Simulation summary

Gd4PtHg2Ga (Pmmm, orthorhombic) by PBEsol => volume 23.4 Å³/atom
AgLi2AsTe4 (I-42m, tetragonal) by PBEsol => formation energy -0.25 eV/atom
Ga2AlSb2P (Imm2, orthorhombic) by PBEsol (remark: without LO-TO splitting) => highest zone-center phonon frequency 382 cm-1
Co4Ga3Sn (P4/mmm), -1.5% uniaxial strain along [100] by r²SCAN => volume 12.3 Å³/atom
tetragonal yttrium oxychloride by HSE06+BSE => refractive index at 589 nm with excitons 2.143
Sc5CuSe6S2 (R3m, rhombohedral) by HSE06 => volume 23.6 Å³/atom
Zr8Ru3Pd (P4/mmm, tetragonal) by PET-OMat-S (machine-learned potential) => formation energy -0.43 eV/atom
CrRu2Pt6 (C2/m, monoclinic) by PBEsol (remark: not the ground state) => formation energy -0.01 eV/atom
Cu2CrSe4 (I-42m, tetragonal), +2% [001] uniaxial strain by rev-vdW-DF2 => energy relative to the unstrained cell 0.641 meV/atom, uniaxial stress, positive in tension 0.548 GPa
FeGa3 (P42/mnm), +0.75% uniaxial strain along [100] by r²SCAN => hole mass (harmonic mean over directions) 1.530 m_e, energy relative to the unstrained cell 0.418 meV/atom, uniaxial stress, positive in tension 1.308 GPa
Mg2Nb3O8 (C2/m, monoclinic) by r²SCAN (remark: doubtful: a missing or small moment may come from starting with too little spin, or none) => density of states within about 0.4 eV of the Fermi level 0.252 states/eV per atom
Cr4AgCdSe8 (F-43m, cubic) by HSE06 => formation energy -0.76 eV/atom
In4AlPSb4 (R3m, rhombohedral) by r²SCAN => lattice constant a 4.485 Å, lattice constant c 55.25 Å, density 5.197 g/cm³, mean distance to the nearest neighbour 2.720 Å
AlFe (Pm-3m) by r²SCAN (remark: doubtful: it relaxed to a cell whose proportions differ from the given one's by over 8%) => density of states within about 0.4 eV of the Fermi level 0.785 states/eV per atom, spin polarisation near the Fermi level -55.18 %, largest spin moment on one atom 2.098 μB; vs experiment: ordered moment 0 μB (for Fe)
Cd3Be5Te8 (R3m, rhombohedral) by r²SCAN => formation energy -0.42 eV/atom
KCrF2Cl2 (P4/mmm, tetragonal) by PBEsol (remark: not the ground state) => volume 19.4 Å³/atom